Simulation summary

Compound, Space group, Functional, Result, experiment
cubic Sc2Rh2O7, "Fd-3m, cubic", HSE06, calculated band gap 0.84 eV, -
monoclinic Li2C5O5·2H2O, "C2/c, monoclinic", r2SCAN+rVV10, bulk modulus divided by modulus of rigidity 3.12; longitudinal wave speed cL 5.03 km/s; transverse wave speed cT 2.38 km/s; average acoustic velocity 2.68 km/s; Debye temperature θD 376 K; minimum lattice contribution to the thermal conductivity 1.2 W/m·K, -
NbRhPt3, Cmcm, r²SCAN, "unscreened Drude plasma frequency ħω_p 3.47 eV; minimum principal-axis bare plasma energy ħω_p,min 2.93 eV; solar absorptance at zero transmittance 35 %; daylight transmission at 10 nm thickness 10 %; hyperbolic bandwidth 0.00 eV; average interband ε₂ between 800 and 2500 nm 55", -
monoclinic Na3YSc2Te6, "C2/m, monoclinic", r2SCAN shifted to the HSE06 gap + spin-orbit coupling, n∞ 2.69; electronic part of the relative permittivity (εel) 7.25; index of refraction n for 589 nm light 3.28; long-wavelength birefringence 0.239; refractive-index anisotropy at 589 nm 0.655; direct absorption onset at α = 1 μm⁻¹ 2.03 eV, -
cubic Ca6RuO8, "Fm-3m, cubic", r²SCAN, bulk modulus B 113 GPa, -
orthorhombic distrontium divanadate, "Cmc2_1, orthorhombic", HSE06, calculated band gap 2.81 eV, "Sr2V2O7 (P-1): band gap = 2.97 eV (powder, UV-visible absorption edge)"
hexagonal MgNi2Si, "P6_3/mmc, hexagonal", r²SCAN, N_3d(EF) of Ni in states/(eV·Ni atom) 0.54; N_3p(EF) of Si in states/(eV·Si atom) 0.50, -
orthorhombic Ce2(CN2)NBr, "Cmmm, orthorhombic", r2SCAN shifted to the HSE06 gap, "n (E ∥ a, λ = 589 nm) 2.85; refractive index at 589 nm for light polarized along b 2.67; real part of the refractive index for E ∥ c at 589 nm 2.99", -
triclinic C15H11Cl2NO2, "P-1, triclinic", r2SCAN+rVV10, me* 4.30 m_e, -
orthorhombic ordered Cs1.5Na0.5Re3C3N3Se4, "Pmn2_1, orthorhombic", r²SCAN, electron density-of-states effective mass 3.6 m_e; Nc at 300 K 1.7e+20 cm^-3; gap to the next-higher conduction band 0.00 eV; effective hole mass 12 m_e; mdh* 9.2 m_e; effective density of states for holes at T = 300 K 7e+20 cm^-3, -
tetragonal BaScMgPt2, "I-4m2, tetragonal", r²SCAN, calculated band gap 0.00 eV, -
tetragonal NbCuIn2, "P4/mmm, tetragonal", r²SCAN, electric field gradient Vzz at Nb 1.00 ×10²¹ V/m²; EFG asymmetry (Nb) 0.00; size of the Nb NMR quadrupolar coupling CQ 7.73 MHz; highest-frequency Nb NQR line 1.29 MHz; electric field gradient Vzz at Cu 3.65 ×10²¹ V/m²; EFG asymmetry (Cu) 0.00, -
monoclinic Ti2V4As3N3, "C2/c, monoclinic", r²SCAN, volume 12.2 Å³ per atom, -
orthorhombic Ra2ZnP2, "Ibam, orthorhombic", r2SCAN+rVV10, Bader partial charge averaged over Ra sites 1.34 e; Bader partial charge averaged over Zn sites 0.47 e; Bader partial charge averaged over P sites -1.58 e, -
orthorhombic MnCu6Sn, "Amm2, orthorhombic", r2SCAN + spin-orbit coupling, anisotropy constant K 0.096 MJ/m³; MCA energy 0.063 meV per magnetic atom, -
triclinic C16H14N2NiO5, "P-1, triclinic", r2SCAN+rVV10 shifted to the HSE06 gap, "n (λ = 589 nm, E at 16° to c) 1.59; RI at 589 nm (vibration direction 15° from b) 1.88; n(589 nm) at 36° from the a axis 2.02", -
Nb3Cl8, R-3m, r2SCAN+rVV10, energy above the hull (EAH) 0.0 meV per atom; energy of cohesion 4.46 eV per atom; D_calc 3.87 g/cm³, "Nb3Cl8 (P-3m1): density = 3.87 g/cm³ (single crystal, X-ray density, Weissenberg X-ray diffraction)"
tetragonal ordered Mg0.5Zn0.5Zr2, "P4/mmm, tetragonal", r²SCAN, interband contribution to ε2 at 3 eV 15; interband contribution to ε2 at 5 eV 6.4, -
tetragonal Co3Pd5, "P4/mmm, tetragonal", r²SCAN, interband contribution to ε2 at 3 eV 12; interband contribution to ε2 at 5 eV 5.1, -
orthorhombic Sc2PuS4, "Cmcm, orthorhombic", r²SCAN, DOS at EF 0.43 per eV per atom, -
rhombohedral Cs3Ho3US8, "R-3m, rhombohedral", r2SCAN+rVV10, heat of formation -2.10 eV per atom, -
monoclinic PuGeF7, "P2_1, monoclinic", r²SCAN, closest Ge–F contact distance 1.79 Å; closest Pu–F contact distance 2.27 Å, -
orthorhombic CsKPtBi2, "Pmma, orthorhombic", r2SCAN+rVV10, "Cs 5p orbital occupancy per atom 6.0; cesium 5p band centre (filled states only, valence band top at zero) -9.92 eV; K 3p orbital occupancy per atom 6.0; potassium 3p band centre (filled states only, valence band top at zero) -14.86 eV; Pt 5d orbital occupancy per atom 9.2; platinum 5d band centre (filled states only, valence band top at zero) -2.35 eV", -
trigonal ordered CsRb0.5K0.5TeO3, "P-3m1, trigonal", r²SCAN, closest Te–O contact distance 1.86 Å; closest K–O contact distance 2.74 Å; closest Rb–O contact distance 2.97 Å; closest Cs–O contact distance 3.29 Å, -
VRhPdAu, P4mm, r2SCAN + spin-orbit coupling, orbital contribution to the V magnetic moment with spins oriented along the c axis 0.007 Bohr magnetons; orbital contribution to the Rh magnetic moment with spins oriented along the c axis 0.002 Bohr magnetons; orbital contribution to the Pd magnetic moment with spins oriented along the c axis -0.002 Bohr magnetons; orbital moment of V for a-axis magnetisation -0.001 Bohr magnetons; orbital moment of Rh for a-axis magnetisation 0.015 Bohr magnetons; orbital moment of Pd for a-axis magnetisation -0.006 Bohr magnetons, -
rhombohedral ScTi2Cu6, "R-3m, rhombohedral", r²SCAN, bulk modulus B 127 GPa, -
lautarite Ca(IO3)2, P21/c, r2SCAN + spin-orbit coupling, valence-band spin-splitting energy 0.00 meV; coefficient α of the SOC-induced valence-band spin splitting 0.00 eV Å; conduction-band spin splitting 0.00 meV; SOC-induced spin-splitting parameter α (conduction band) 0.00 eV Å, -
SrLaMg4Pt2, Amm2, r²SCAN, ε′(633 nm) -6.5; imaginary permittivity ε″ at 633 nm 17, -
trigonal Pd3Pt4Au2, "P3m1, trigonal", r²SCAN, mean atoms-in-molecules (AIM) basin volume for Pd 14.6 Å^3; mean atoms-in-molecules (AIM) basin volume for Pt 16.4 Å^3; mean atoms-in-molecules (AIM) basin volume for Au 16.7 Å^3, -
monoclinic Na2Ag2PaTe4, "C2/m, monoclinic", r2SCAN+rVV10, "tellurium 5s band centre (filled states only, valence band top at zero) -11.23 eV; Te 5p orbital occupancy per atom 4.7; tellurium 5p band centre (filled states only, valence band top at zero) -2.69 eV", -
orthorhombic Sc12Cu5Bi, "Immm, orthorhombic", r²SCAN, worst-axis resistivity scaling figure of merit ρ0 × λ 60.6 ×10⁻¹⁶ Ω m²; degree of transport spin polarisation 11 %, -
tetragonal Au5ZnSb, "P4/mmm, tetragonal", r²SCAN, shear modulus of elasticity 20.3 GPa; modulus of elasticity 57.5 GPa; Poisson's coefficient ν 0.42; D_calc 14.4 g/cm³; hydrostatic bulk modulus 114 GPa; universal anisotropic index 0.73, -